Computed values

Task: estimate the PBE result for tetragonal zirconium hafnium nitride (ZrHfN2) (P4/mmm).
Answer: bulk modulus 260 GPa

Q: What does PBEsol give for tetragonal hafnium titanate (HfTiO4) (I41/amd)?
A: The volume is 12.0 Å³/atom.

Q: What does HSE06@PBE give for trigonal hafnium silicate (HfSiO4) (P-3m1)?
A: The calculated band gap is 5.42 eV.
As measured, HfSiO4 (amorphous) has a band gap of 6.0 eV.

Task: estimate the PBEsol result for cubic sodium hexafluorogallate (Na3GaF6) (Fm-3m).
Answer: electron effective mass 0.56 m_e

Q: What does LDA give for orthorhombic tantalum iridium tungsten oxide (TaIr2WO8) (Cmm2)?
A: The volume is 11.0 Å³/atom.

Q: What does PBEsol give for monoclinic niobium titanium nitride (Nb5Ti3N8) (P2/m) (under uniaxial strain of -1% in the [010] direction)?
A: The lattice constant a is 5.312 Å, the lattice constant b is 3.016 Å, the lattice constant c is 10.18 Å, the density is 7.462 g/cm³, the mean distance to the nearest neighbour is 2.130 Å and the shortest distance from Nb to its first shell of neighbours is 2.169 Å.

Task: estimate the PBEsol result for layered perovskite strontium orthotitanate.
Answer: static dielectric constant 59.3
Experimentally, it has a static permittivity of 37 (ceramic, microwave frequency).

Q: What does PBEsol give for cubic Cu3NF3 (Pm-3m)?
A: The formation energy is -0.67 eV/atom.

Task: estimate the B3LYP result for CuAlSiSe4 (I-4) (-1.5% biaxial strain in the (001) plane).
Answer: calculated band gap 3.19 eV

Task: estimate the r2SCAN+D3(BJ) result for CuAu-ordered AlGaN2 (P-4m2) (+1% biaxial strain in the (001) plane).
Answer: volume 10.9 Å³/atom

Q: What does PBEsol give for a sheet of antimony telluride (Sb2Te3)?
A: The ionization potential is 4.95 eV.

Task: estimate the PBEsol result for trigonal ScBN2 (P3m1) (remark: without LO-TO splitting).
Answer: highest zone-center phonon 1064 cm-1

Q: What does PBEsol give for L21 FeCo2In (under an applied pressure of 9 GPa)?
A: The lattice constant a is 5.798 Å, the density is 9.835 g/cm³, the mean distance to the nearest neighbour is 2.510 Å, the shortest distance from In to its first shell of neighbours is 2.510 Å, the longest distance from In to its first shell of neighbours is 2.510 Å and the change in volume is -4.273 %.
Measurements on FeCo2In (Fm-3m) at ambient pressure find a = 5.716 Å (diffraction).

Q: What does PBEsol give for tetragonal Li-Cu compound LiCu3 (I4/mmm) (-0.5% equibiaxial strain in (110))?
A: The calculated band gap is 0.00 eV.

Task: estimate the PBEsol result for hexagonal Pb3Si3N8 (P-6).
Answer: formation energy 0.06 eV/atom

Task: estimate the PBE result for orthorhombic hafnium titanium nitride (Hf2TiN3) (Immm) (-0.8% equibiaxial strain in (001)).
Answer: lattice constant a 3.133 Å, lattice constant b 4.418 Å, lattice constant c 9.509 Å, density 11.28 g/cm³, mean distance to the nearest neighbour 2.208 Å and shortest distance from Hf to its first shell of neighbours 2.208 Å